DFT-HSE06 predicts that Cd3HgSe3S in Amm2 has a calculated band gap of 1.08 eV. HSE12s predicts that CsYSnCl₆ (11-20) in P312 (film 7.2 angstroms in thickness) (remark: doubtful: it includes the strain energy of another functional's geometry) has a surface energy of 0.13 J/m². DFT-r2SCAN predicts that Ba₃Ta₂O₇ in I4/mmm has a lattice constant a of 4.079 Å and a lattice constant c of 21.69 Å. DFT-PBEsol gives a Ga-for-Si substitution (Ga_Si) in Cu₂MnSiSe₄ in Pmn2₁ (1/4 substitution) a substitution energy of -0.39 eV. rev-vdW-DF2 predicts that the (110) surface of CaMg2Ir in Cmcm (11.7 Å film) has a calculated band gap of 0.00 eV. DFT-r2SCAN gives AgSn₅ (1 0 0) in Cmmm (film 5.0 angstroms in thickness) a mean distance to the nearest neighbour of 2.912 Å, a distance between the film's outermost nuclei of 3.319 Å and a shortest distance between two atoms of 2.857 Å. DFT-PBEsol predicts that the (100) surface of BaMgBiH in P4/nmm (4.7 Å film) has a surface energy of 0.61 J/m². DFT-HSE06 gives MgZnTe₂ (0 0 1) in Pnma (film 11.5 angstroms in thickness) an electron affinity of 2.80 eV. HISS predicts that Ta₂Nb₂Ru (1 0 1) in I4/mmm (film 9.4 angstroms in thickness) has a density of states within about 0.2 eV of the Fermi level of 0.430 states/eV per atom. r2SCAN+D3(BJ) predicts that WMoS4 in Pc has a volume of 17.9 Å³ per atom. DFT-PBEsol predicts that Y₂Ir₃Ga (10-10) in P6₃/mmc (film 14.2 angstroms in thickness) has a density of states within about 0.2 eV of the Fermi level of 0.647 states/eV per atom. DFT-HSE06 predicts that SrV₂P₄O₁₄ in P-1 has a calculated gap between filled and empty levels of 3.222 eV and a largest spin moment on one atom of 1.653 μB. DFT-HSE06 predicts that a potassium-for-rubidium substitution in perovskite RbUO<sub>3</sub> (site fraction 1/7) (remark: doubtful) has a calculated widest gap near the Fermi level of 3.401 eV. Measurements on AgNiO2 (R-3m) find a volume of 11.45 Å³/atom (diffraction). PET-OMat-S (machine-learned potential) predicts that AgNiO₂ in C2/c has a volume of 12.0 Å³ per atom. MACE-MPA-0 (machine-learned potential) gives La₄Cu₈Ge₂Sb₅P in I-42m a formation energy of -0.57 eV per atom. DFT-r2SCAN gives CaCu₂Si (10-10) in R-3m (film 7.1 angstroms in thickness) a work function of 3.85 eV.